Computed values

With r²SCAN, we obtain for NbRuP (space group Pnma) a volume of 14.1 Å³/atom.
Measurements on LiCl (Fm-3m) find a volume of 17.00 Å³/atom (diffraction). Calculations on LiCl (space group F-43m) with PBEsol yield a volume of 20.1 Å³/atom.
With OFR2, we obtain for In2CrAlO6 (space group R3) a volume of 10.6 Å³/atom.
Calculations on Fe2CoNi (space group Pmmm) with PBEsol yield a volume of 10.8 Å³/atom.
With LDA, we obtain for YU3Bi4 (space group Pm-3m) a volume of 29.5 Å³/atom.
Calculations on Zr2NiIr3 (space group R-3m) with mBEEF yield a volume of 15.5 Å³/atom.
When CuS2C2O6F6 (P-1) is measured, the volume is 13.02 Å³/atom (diffraction). Calculations on CuS2C2O6F6 (space group P-1) with rVV10 yield a volume of 12.8 Å³/atom.
With SevenNet-l3i5 (machine-learned potential), we obtain for UPO4Cl (space group Cmcm) a volume of 15.7 Å³/atom.
Calculations on NiAgCu4 (space group P-3m1) with MACE-MPA-0 (machine-learned potential) yield a volume of 13.0 Å³/atom.
Calculations on YPt2Ge (space group Pnma) with r2SCAN+SOC yield a volume of 18.2 Å³/atom.
With PBEsol, we obtain for TlHClBr (space group Cm) a volume of 34.6 Å³/atom.
Calculations on In4Sn4Bi3Sb (space group P-43m) with PET-OMat-S (machine-learned potential) yield a volume of 34.6 Å³/atom.
Calculations on Zr2CoNi2PdGe3 (space group Amm2) with HSE12s yield a volume of 14.6 Å³/atom.
With r²SCAN, we obtain for SrLa5Au6 (space group Cmmm) a volume of 27.0 Å³/atom.
With PBEsol, we obtain for ordered Sn0.125Ge0.625Si0.25 (space group I-4) a volume of 23.4 Å³/atom.
Calculations on YScS3 (space group Cmcm) with r²SCAN yield a volume of 20.7 Å³/atom.